FeGa [R-3m] by r²SCAN → unit-cell edge length a 12.46 Å, lattice parameter c 7.699 Å; vs experiment: a = 12.437, c = 7.764 Å (diffraction)
tetragonal Al4CoRh5 (110) surface [P4/mmm], 4.2 Å film by r²SCAN → magnetic moment per atom 0.33 Bohr magnetons per atom